Simulation summary

Within PBEsol, In<sub>4</sub>Al<sub>2</sub>P<sub>3</sub>As<sub>3</sub> [#25] is found to have a volume of 24.9 A^3/atom. ScAlN2 [C2/m] (-1.6% biaxial strain in the (010) plane) was studied in MACE-MPA-0+D3(BJ) (machine-learned potential), where its volume equals 9.6 A^3/atom. Within PET-OMat-S (machine-learned potential), K<sub>2</sub>HgO<sub>2</sub> [#139] (+0.5% uniaxial strain along [110]) is found to have a volume of 22.7 A^3/atom. In experiments on unstrained K2HgO2 (I4/mmm), the volume is 21.47 Å³/atom (diffraction). marcasite FeS<sub>2</sub> was studied in r2SCAN, where its volume equals 13.5 A^3/atom. When it is measured, the volume is 13.61 Å³/atom (diffraction). Within LDA, rock-salt SnSb [#225] (+0.5% uniaxial strain along [001]) is found to have a volume of 27.6 A^3/atom. Experiment gives unstrained SnSb (Fm-3m) a volume of 28.79 Å³/atom (diffraction). Sm<sub>3</sub>CoPt<sub>2</sub>In<sub>3</sub> [#174] was studied in PBE, where its volume equals 22.3 A^3/atom. Within LDA, BiNbBr8 [C2/m] (+1.5% biaxial strain in the (001) plane) is found to have a volume of 28.5 A^3/atom. orthorhombic MgGeN<sub>2</sub> [#33] was studied in PBE, where its volume equals 12.1 A^3/atom. Within rev-vdW-DF2, ReMo<sub>3</sub>Te<sub>8</sub> [#44] is found to have a volume of 25.4 A^3/atom. NbTi3Si4 [Pmmm] (-0.75% biaxial strain in the (100) plane) was studied in PET-MAD-S 1.6 (machine-learned potential), where its volume equals 14.7 A^3/atom. AlGa<sub>3</sub>P<sub>3</sub>N [#160] was studied in r2SCAN, where its volume equals 17.9 A^3/atom. CdMg<sub>2</sub>Se<sub>3</sub> [#164] was studied in RPBE, where its volume equals 22.8 A^3/atom.